- WO₃ (space group #129), (001)-plane biaxial strain: -1.6%: PET-MAD-S 1.6 (machine-learned potential) lowest zone-centre optic mode frequency (negative when imaginary) -124.5 1/cm
- Sn₃SSe₂ (space group #164), pressure: 4.5 GPa: SCAN lowest zone-centre optic mode frequency (negative when imaginary) -41.64 1/cm
- YTlO3 (space group R32): DFT (PBEsol) lowest zone-centre optic mode frequency (negative when imaginary) 101.4 1/cm
- SnAlS₂F (space group #123): PET-MAD-S 1.6 (machine-learned potential) lowest zone-centre optic mode frequency (negative when imaginary) -125.9 1/cm
- Bi2O2Se (space group I4/mmm), at 3 GPa: DFT (PBE) lowest zone-centre optic mode frequency (negative when imaginary) 54.57 1/cm
- Mn₅Co₃N₂ (space group #25): PET-OMat-S (machine-learned potential) lowest zone-centre optic mode frequency (negative when imaginary) 103.5 1/cm
- Sc₂PbSi (space group #31): PET-OMat-S (machine-learned potential) lowest zone-centre optic mode frequency (negative when imaginary) 58.72 1/cm
- TiTaSi2 (space group P-6m2), +1.2% uniaxial strain along [001]: MACE-MPA-0 (machine-learned potential) lowest zone-centre optic mode frequency (negative when imaginary) 111.7 1/cm
- La₃Ge₂N₃O₄ (space group #71): MACE-MPA-0 (machine-learned potential) lowest zone-centre optic mode frequency (negative when imaginary) 50.77 1/cm
- cadmoselite (CdSe), (0001)-plane biaxial strain: +1.2%: bond-order (force field) lowest zone-centre optic mode frequency (negative when imaginary) 56.33 1/cm
- Al4P3As (space group R3m): GFN1-xTB (tight binding) lowest zone-centre optic mode frequency (negative when imaginary) 55.46 1/cm
- Al₃RhN (space group #221): DFT (PBE) lowest zone-centre optic mode frequency (negative when imaginary) 83.81 1/cm
- Al₂AsSb (space group #31): DFT (PBEsol) lowest zone-centre optic mode frequency (negative when imaginary) 57.42 1/cm
- ZrS2, sheet, +2% biaxial strain in its plane: DFT (PBEsol) lowest zone-centre optic mode frequency (negative when imaginary) 153.1 1/cm
- ZrSiO₄ (space group #88), cell parameters taken from ZrGeO₄: DFT (PBEsol) lowest zone-centre optic mode frequency (negative when imaginary) 177.0 1/cm, average high-frequency dielectric constant 4.691, n_avg (long-wavelength limit, mean over directions) 2.166, double refraction (ne − no) -0.026 [measured: unstrained ZrSiO4 (zircon, I41/amd): electronic permittivity 3.84 (above 10^12 Hz), refractive index 1.95 (at 589 nm), size of the birefringence 0.055 (single crystal, visible)]
- Ca₂ZrSnO₆ (space group #160): MACE-MPA-0+D3(BJ) (machine-learned potential) lowest zone-centre optic mode frequency (negative when imaginary) -215.9 1/cm
- RuAsP (space group #31), -2.25% strain along [001], no Poisson relaxation: DFT (PBE) lowest zone-centre optic mode frequency (negative when imaginary) 131.4 1/cm
- SrMg₂Pb (space group #123): DFT (PBEsol) lowest zone-centre optic mode frequency (negative when imaginary) 64.85 1/cm
- TaNbC (space group #164): DFT (PBE) lowest zone-centre optic mode frequency (negative when imaginary) 74.43 1/cm
- BaSr₂MgSi₂O₈ (space group #164): rigid-ion Morse (force field) lowest zone-centre optic mode frequency (negative when imaginary) -25.67 1/cm
- W₂MoReS₈ (space group #156): GFN1-xTB (tight binding) (remark: doubtful: it relaxed to a cell whose proportions differ from the given one's by over 8%) lowest zone-centre optic mode frequency (negative when imaginary) 12.85 1/cm
- Sn₂Ge₅Si₅ (space group #156): MACE-MPA-0 (machine-learned potential) lowest zone-centre optic mode frequency (negative when imaginary) 37.33 1/cm
- Sc₃InN₄ (space group #123): DFT (PBEsol) lowest zone-centre optic mode frequency (negative when imaginary) 121.1 1/cm
- β-Si3N4 (space group P63/m), +0.5% uniaxial strain along [0001]: DFT (PBE) lowest zone-centre optic mode frequency (negative when imaginary) 175.8 1/cm, average high-frequency dielectric constant 4.273, n_avg (long-wavelength limit, mean over directions) 2.067, double refraction (ne − no) 0.025 [measured: Si3N4 (β, P63/m): refractive index 2.05 (at 589 nm, least principal value, depends strongly on additives or impurities); unstrained Si3N4 (P63/m): electronic permittivity 4]
- W₂NbC₃ (space group #164): SevenNet-0 (machine-learned potential) (remark: doubtful: it relaxed to a cell whose proportions differ from the given one's by over 8%) lowest zone-centre optic mode frequency (negative when imaginary) -32.48 1/cm
- Cd4HgS5 (space group I-4): MACE-MPA-0 (machine-learned potential) lowest zone-centre optic mode frequency (negative when imaginary) 41.20 1/cm
- SiGe (space group R-3m), +1% biaxial strain in the (10-10) plane: Tersoff (force field) lowest zone-centre optic mode frequency (negative when imaginary) 142.9 1/cm
- MgCd₂ZnO₄ (space group #156): SevenNet-l3i5 (machine-learned potential) lowest zone-centre optic mode frequency (negative when imaginary) 44.49 1/cm
- ZrCoP (space group #216): SevenNet-0 (machine-learned potential) lowest zone-centre optic mode frequency (negative when imaginary) 201.7 1/cm
- calcite-type AlBO₃, (0001)-plane biaxial strain: +3%: r2SCAN meta-GGA lowest zone-centre optic mode frequency (negative when imaginary) 312.1 1/cm, average high-frequency dielectric constant 3.076, n_avg (long-wavelength limit, mean over directions) 1.754, double refraction (ne − no) -0.097
- CoPdNi₂Si₈ (space group #8): MACE-MPA-0 (machine-learned potential) lowest zone-centre optic mode frequency (negative when imaginary) 58.74 1/cm
- Ga₅PAs₄ (space group #160): SevenNet-l3i5 (machine-learned potential) lowest zone-centre optic mode frequency (negative when imaginary) 42.29 1/cm